PBEsol run on SnPd2La2, (100)-oriented slab, about 12 Å thick (on the ordered crystal's own axes), with Sm for the outermost La finished: magnetic moment = 0.79 μB per atom
PBEsol run on Sn2V, (0001)-oriented slab, about 7 Å thick, with Ge for the outermost Sn finished: magnetic moment = 0.64 μB per atom
r2SCAN run on VCrFe4Pt18 [I4/mmm] (remark: not the ground state) finished: magnetic moment = 1.00 μB per atom
r2SCAN run on Ni2PtRh5 [Cm] finished: magnetic moment = 0.58 μB per atom
GAM run on SnVO4 [I41md] finished: magnetic moment = 0.17 μB per atom
r2SCAN run on perovskite FeCaO3 [Pnma], (100) face, 5.3 Å film finished: magnetic moment = 0.80 μB per atom
HSE06 run on VZnO3 [Pnma], (100) face, 5.1 Å film finished: magnetic moment = 0.20 μB per atom
r2SCAN run on CoSnMgF6 [P312], (11-20) face, 10.6 Å film finished: magnetic moment = 0.33 μB per atom
PBEsol+SOC run on Ni2PtCo [I4/mmm] finished: magnetic moment = 0.83 μB per atom
r2SCAN run on Ni2Co3Fe2 [C2/m], (100) face, 3.8 Å film finished: magnetic moment = 1.89 μB per atom
PBEsol+SOC run on Cd2EuSb2 [P-3m1] finished: magnetic moment = 1.38 μB per atom; vs experimental value: saturation moment per atom = 1.4 μB (trigonal, single crystal, in a saturating field, 2 K, isothermal magnetisation)
r2SCAN+rVV10 run on PbNiF6 [R-3], (10-10) face, 6.0 Å film finished: magnetic moment = 0.25 μB per atom
MS0 run on MnGeCl4 [C2/m] finished: magnetic moment = 0.83 μB per atom
PBEsol run on TiVN [P3m1], (11-20) surface, 7.2 Å film finished: magnetic moment = 0.14 μB per atom
vdW-DF-cx run on Co2IrTi3 [P-3m1], (10-10) face, 3.7 Å film finished: magnetic moment = 0.00 μB per atom
LDA+SOC run on CuAu2Ti [P4/mmm] finished: magnetic moment = 0.03 μB per atom
HSE03 run on Ga4ZnMn5 [P4/mmm] finished: magnetic moment = 1.84 μB per atom
PBEsol run on Cr2LaP2 [I4/mmm], (101) face, 7.1 Å film finished: magnetic moment = 0.50 μB per atom
r2SCAN run on MnCo4 [I4/m] finished: magnetic moment = 2.14 μB per atom
r2SCAN run on Co3Ir4Ru [P4/mmm] finished: magnetic moment = 0.93 μB per atom
PBEsol run on Co3V [P63/mmc], (0001) face, 6.0 Å film (remark: doubtful) finished: magnetic moment = 0.59 μB per atom
r2SCAN run on AgCuNi4 [P-1] finished: magnetic moment = 0.39 μB per atom
PBEsol run on Ni2PtCo2 [R-3m], (10-11) face, 4.4 Å film finished: magnetic moment = 1.12 μB per atom
PBEsol run on Al5Ag2Ni [R3m], (11-20) face, 4.3 Å film finished: magnetic moment = 0.04 μB per atom
HSE06+D3(BJ) run on Sn2V2S3Se5 [Cm], 2D slab, 1 layer finished: magnetic moment = 0.20 μB per atom
LDA run on Al2Ag2Co [R3m] finished: magnetic moment = 0.25 μB per atom
PBEsol run on Ru4Co [R-3m], (10-11) surface, 9.1 Å film finished: magnetic moment = 0.32 μB per atom
HSE06 run on HfMnSb2 [P-3m1], (10-10) face, 10.3 Å film finished: magnetic moment = 1.09 μB per atom
AM05 run on Mo3PdSe8 [R-3] finished: magnetic moment = 0.31 μB per atom
r2SCAN+rVV10 run on Ni6Fe [R-3], (10-11) face, 8.2 Å film finished: magnetic moment = 1.08 μB per atom
PBEsol run on Pd2ErSi2 [I4/mmm], (100) face, 8.2 Å film finished: magnetic moment = 0.50 μB per atom
r2SCAN+rVV10 run on Co2NbMg [Fm-3m], (110) face, 6.3 Å film finished: magnetic moment = 0.44 μB per atom